First-principles data

Within r2SCAN+rVV10 with HSE06 band edges, an As-on-Se substitution (As_{Se}) in Rb3GePSe7 [P-1] (site 2i at 0.04 0.93 0.69, in the growth that favours it most) is found to have a formation energy with Fermi level at valence band top (charge +1) of 0.43 eV, a formation energy with Fermi level at valence band top (charge 0) of 1.05 eV and a formation energy with Fermi level at valence band top (charge -1) of 2.27 eV.
Within DFT (r2SCAN), the (041) face of Tb2RuB6 [Pbam] (B termination above 2 B) is found to have a surface energy of 2.31 J/m².
Within DFT (r2SCAN), the (100) surface of W5Ge3 [I4/mcm] (ending in W over Ge) is found to have an outer atoms move out from slab middle (W) of -0.42 Å.
Within r2SCAN+rVV10 with HSE06 band edges, Sb on Sn's site in Ca5Sn2As6 [Pbam] is found to have an emission width at 300 K (hole capture at charge 0) of 0.26 eV.
Within DFT (r2SCAN), the (112) face of YRh2B2C [I4/mmm] (B termination above YRh2C) is found to have a surface energy of 1.71 J/m².
The (001) face of post-perovskite Fe2O3 [Cmcm] (a half-occupied layer of FeO termination above O, from the bulk band edges) was studied in hybrid DFT (HSE06), where its electron affinity equals 4.60 eV. In the lab, Fe2O3 (α, R-3c) shows an electron affinity of 4.5 eV.
A Cl-on-O substitution (Cl_{O}) in scheelite-type CaSeO4 was studied in r2SCAN with HSE06 band edges, where its emission width at 300 K (hole capture at charge 0) equals 0.76 eV.
Cu2GeSe3 [Cc] was studied in DFT (r2SCAN), where its formation energy equals -0.29 eV per atom. Experiment gives it a formation enthalpy of -173.9 kJ/mol (powder, 298 K, EMF with a solid Cu+ electrolyte).